First-principles data

At the WC level, a neutral Si self-interstitial (Si_i) in SnSi3 (No. 156) (48-atom supercell, Si-rich conditions) (remark: doubtful: it includes the strain energy of another functional's geometry) shows a formation energy E_f of 1.7 eV.
At the TM level, a (110)-oriented surface of InHBr (No. 12) (film 12.7 angstroms in thickness) (remark: doubtful: the cells may differ in a second way, such as a distortion that only some of them made, so their differences needn't come from the stated change) shows a valence band maximum below the vacuum level of 5.5 eV.
According to TM, a (10-10)-oriented surface of SnInPt4Ba2 (No. 164) (film 4.0 angstroms in thickness) has a workfunction of 2.5 eV.
At the BEEF-vdW level, a neutral vanadium-on-Nb antisite in V4NbTi (No. 216) (24-atom supercell, referenced to the pure elements) (remark: doubtful: it includes the strain energy of another functional's geometry) shows a formation energy E_f of 0.5 eV.
At the rev-vdW-DF2 level, HfP2O6F2 (No. 164) (remark: doubtful) shows a harmonic average of the effective mass of holes over crystal directions of 2.194 m_e.
As measured, SiO2 (P42/mnm) has an optical gap of 8.75 eV (single crystal, 290 K, optical absorption threshold). According to N12-SX, α-cristobalite SiO2 (No. 92) has a calculated lowest direct band-gap energy E_dir of 7.659 eV.
At the MACE-MPA-0 (machine-learned potential) level, Cu2YLaO4 (No. 164) shows a bulk modulus B of 110 GPa.
According to DFT-PBEsol, AuCaBa2 (No. 123) has a near-Fermi-level density of states (DOS, window half-width ≈ 0.4 eV) of 1.019 states/eV per atom.